| formula | symmetry | system | method | remark | result | experiment |
|---|---|---|---|---|---|---|
| Sc2Ga5Al | Pbam | - | HSE | - | electronic density of states near the Fermi level (within about 0.4 eV) 0.309 states/eV per atom | - |
| Ru5Rh3Co4 | P3m1 | point defect Cu_Co (next to 6 Co, 3 Rh and 3 Ru), 6.25% Cu | r²SCAN | - | electronic density of states near the Fermi level (within about 0.4 eV) 0.980 states/eV per atom; spin polarisation near the Fermi level -15.34 %; total spin magnetic moment of the cell 30.14 μB; maximum site-projected spin moment 2.054 μB | - |
| V4AgTe8 | F-43m | - | r²SCAN | - | magnetic moment per atom 0.53 μ_B/atom | - |
| CuO | P42/mmc | point defect Mo_Cu, 1 in 16 | GGA-PBEsol | - | electronic density of states near the Fermi level (within about 0.4 eV) 0.618 states/eV per atom; spin polarisation near the Fermi level 0.75 %; maximum site-projected spin moment 0.215 μB | - |
| Ta6Al7 | - | thin film exposing the (10-11) face, about 13 Å thick | HISS | - | electronic density of states near the Fermi level (within about 0.2 eV) 0.460 states/eV per atom | - |
| SrPtAl6 | P4/mmm | point defect Cu_Pt, 1 in 4 | r²SCAN | - | a 4.325 Å; unit-cell parameter c 8.477 Å; average distance from the dopant site to its 8 nearest neighbors 2.544 Å; ΔV_atom/V_atom -0.710 % | - |
| HfAuIn | I4/mmm | - | PET-OMat-S (machine-learned potential) | - | minimum optical phonon frequency ω_min at the Γ point (imaginary modes negative) 37.91 cm-1 | - |
| ScAl4N5 | Cm | - | DD-r2SCANH | - | calculated widest band gap in the vicinity of the Fermi level 4.905 eV; calculated E_LUMO − E_HOMO 4.905 eV | Sc0.20Al0.80N (wurtzite, P63mc): band gap 5.4 eV (film, optical absorption) |
| TiAgZn6 | P4/mmm | point defect Zr_Ti, 1 in 4 | DFT-LDA | doubtful: it includes the strain energy of another functional's geometry | substitution energy -0.23 eV | - |
| Ti6MnP2 (10-10) surface | P-62m | 5.9 Å film | HSE | doubtful: it includes the strain energy of another functional's geometry | surface energy per unit area 1.71 J m⁻² | - |
| Au7In6Sb2 (10-10) surface | P-3m1 | 7.9 Å film | HSE | - | calculated bandgap 0.00 eV | - |
| Nb3Si2 | P4/mbm | Bi substituting for Si, 1 in 12 | PET-MAD-S 1.6 (machine-learned potential) | - | substitution energy 3.56 eV | - |
| RhPd2 | I4/mmm | point defect Hf_Rh, 1 in 9 | SevenNet-0 (machine-learned potential) | - | substitution energy -4.15 eV | - |
| Pt11In5 | P2/m | point defect Pt_In^{×} (next to 12 Pt), 32-atom cell | WC | - | electronic density of states near the Fermi level (within about 0.4 eV) 0.618 states/eV per atom | - |
| hexagonal PdTe (10-10) surface | - | 3.6 Å film | r²SCAN | - | electron work function 4.84 eV | - |
| BSeS | P-1 | point defect Li_i^{×}, 36-atom cell | PBEsol+D3(BJ) | doubtful | calculated widest band gap in the vicinity of the Fermi level 0.744 eV | - |